First-principles data

Q: What does PBE give for cesium hexachlorogermanate in Fm$\bar{3}$m (ε$_{biax}$ = -2.25% in the (001) plane) (remark: without LO-TO splitting)?
A: The highest phonon wavenumber at q = 0 (without LO–TO splitting) is 291 cm-1.

Task: estimate the LDA result for rutile GeO2 in P42/mnm (at 12 GPa) (remark: without LO-TO splitting).
Answer: highest phonon wavenumber at q = 0 (without LO–TO splitting) 900 cm-1
Experiment gives GeO2 (rutile, P42/mnm) at ambient pressure a highest zone-centre phonon of 870 cm⁻¹ (B2g Raman).

Q: What does PBE give for potassium tantalate in Pm$\bar{3}$m (remark: without LO-TO splitting)?
A: The highest phonon wavenumber at q = 0 (without LO–TO splitting) is 506 cm-1.
Measurements on it find a highest zone-centre phonon of 543 cm⁻¹ (powder, 300 K, infrared reflectivity).

Q: What does LDA give for CdHgSe2 in P-4m2 (remark: without LO-TO splitting)?
A: The highest phonon wavenumber at q = 0 (without LO–TO splitting) is 196 cm-1.

Q: What does PBEsol give for alpha-cesium chloride in Pm$\bar{3}$m (remark: without LO-TO splitting)?
A: The highest phonon wavenumber at q = 0 (without LO–TO splitting) is 94 cm-1.
In the lab, CsCl (Pm-3m) shows a highest zone-centre phonon of 101 cm⁻¹ (film, far-infrared transmission).

Q: What does SevenNet-0 (machine-learned potential) give for BaSnHf$_{2}$O$_{6}$ in Pmm2 (remark: without LO-TO splitting)?
A: The highest phonon wavenumber at q = 0 (without LO–TO splitting) is 653 cm-1.

Q: What does rev-vdW-DF2 give for boron arsenide in P3m1 (remark: without LO-TO splitting)?
A: The highest phonon wavenumber at q = 0 (without LO–TO splitting) is 823 cm-1.
Experimentally, BAs (zinc blende, F-43m) has a highest zone-centre phonon of 697.7 cm⁻¹ (single crystal, Raman spectroscopy).

Task: estimate the rev-vdW-DF2 result for hafnium silicon telluride in P4/nmm (remark: without LO-TO splitting).
Answer: highest phonon wavenumber at q = 0 (without LO–TO splitting) 323 cm-1